First-principles data

## orthorhombic Zn2MgO3 (space group Imm2), uniaxially strained by +1.2% along [001]
DFT-PBEsol results
E(ε) − E(0): 0.273 meV/atom
uniaxial tensile stress (negative in compression): 0.681 GPa

## MoCo2 (space group Fd-3m)
DFT-PBEsol results
cell parameter a: 6.534 Å
theoretical density: 10.18 g/cc
avg. NN distance rNN: 2.443 Å

## TaGeSi (space group I4mm), +2% uniaxial strain along [110]
DFT-PBE results
density of states at the Fermi energy: 0.289 states/eV per atom
mean Fermi speed: 7.643 10⁵ m/s
E(ε) − E(0): 6.470 meV/atom
uniaxial tensile stress (negative in compression): 6.635 GPa

## trigonal MgBaAg2P2O8 (space group P-3m1)
SevenNet-0+D3(BJ) (machine-learned potential) results
atomic volume: 12.7 Å³ per atom

## SrPbHf2O6 (space group P4/mmm)
DFT (r2SCAN) results
atomic volume: 13.9 Å³ per atom

## hexagonal InTe (space group P-6m2)
PBEsol+D3(BJ) results
remark: doubtful: the gap is so narrow that the bands may be crossed or inverted
computed smallest direct gap: 0.097 eV
experiment: InTe (I4/mcm): band gap 0.22 eV (polycrystal, optical absorption)

## Rb2Sr2Cl3I3 (space group Pmmm)
PET-OMat-S (machine-learned potential) results
remark: without LO-TO splitting
ω_max(Γ): 240 cm-1

## hexagonal Nb2TaN3 (space group P-6m2)
DFT (r2SCAN) results
remark: doubtful
DOS near EF (about ±0.2 eV): 0.059 states/eV per atom

## tetragonal SnZnO2 (space group P4mm)
PBE+D3(BJ) results
remark: without LO-TO splitting
ω_max(Γ): 518 cm-1

## TiWZr2Se8, two-dimensional crystal
DFT (r2SCAN) results
vacuum work function: 5.16 eV

## monoclinic CdPb5Te6 (space group C2/m), uniaxially strained by +4.5% along [010]
DFT-PBE results
remark: without LO-TO splitting
ω_max(Γ): 111 cm-1

## trigonal Bi6Te5Se (space group P3m1), uniaxially strained by +2% along [1-100]
PET-OMAD-S+D3(BJ) (machine-learned potential) results
atomic volume: 31.0 Å³ per atom

## CdI2, two-dimensional crystal
DFT (LDA) results
remark: doubtful
hole effective mass (harmonic mean over directions): 0.649 m_0

## α-Fe, uniaxially strained by -1.2% along [001]
DFT-PBE results
net spin moment: 2.09 μB/atom
experiment: unstrained Fe (Im-3m): saturation moment per atom 2.22 μB (from saturation magnetisation)

## trigonal Zn3BeS4 (space group P3m1), +2% biaxial (11-20) strain at constant perpendicular cell length
DFT (r2SCAN) results
computed E_gap: 2.93 eV

## orthorhombic HfGeO4 (space group Cmmm)
MACE-MPA-0 (machine-learned potential) results
atomic volume: 11.2 Å³ per atom
experiment: HfGeO4 (I41/a): volume 10.34 Å³/atom (diffraction)